First-principles data

## V2MoS6 [P42/mnm], at 10 GPa
WC results
calculated energy gap: 0.00 eV

## monoclinic Li6S2HCl [No. 5]
optB88-vdW results
calculated energy gap: 3.52 eV

## trigonal InAl5Sb6 [No. 157], (10-10) biaxial strain, ε_∥ = +2.4%, ε_⊥ = 0
AM05 results
calculated energy gap: 0.67 eV

## h-magnesium oxide
rSCAN results
calculated energy gap: 4.12 eV
expt.: MgO (Fm-3m): band gap 7.7 eV (approximate)

## B2 cesium bromide, P = 2 GPa
r2SCAN meta-GGA results
calculated energy gap: 5.29 eV
expt.: CsBr (Pm-3m) at ambient pressure: band gap 7.3 eV

## open-framework silicon (Si24), ε_[010] = -1.2%, uniaxial
SCC-DFTB (tight binding) results
calculated energy gap: 1.66 eV
expt.: unstrained Si (orthorhombic o-Si24 (CAS zeolite type), Cmcm): band gap 1.3 eV (quasidirect, approximate)

## orthorhombic tin selenide [No. 62], -0.8% (100) biaxial strain
DFT (PBE) results
calculated energy gap: 0.46 eV
expt.: unstrained SnSe (orthorhombic Pnma layered): band gap 0.83 eV (295 K, near-infrared absorption spectroscopy)

## orthorhombic sodium metathioborate [No. 26]
optB88-vdW results
calculated energy gap: 0.41 eV

## tetragonal ordered HgSe0.5S0.5 [No. 115]
B3LYP results
calculated energy gap: 0.00 eV

## hexagonal Cs2YAsSe [No. 187], +2.4% [11-20] uniaxial strain, lateral dimensions fixed
DFT (PBE) results
calculated energy gap: 0.00 eV

## orthorhombic Zr3GeO8 [No. 38]
SCAN results
calculated energy gap: 3.25 eV

## orthorhombic sodium trisulfide [No. 36]
DFT (PBEsol) results
calculated energy gap: 1.10 eV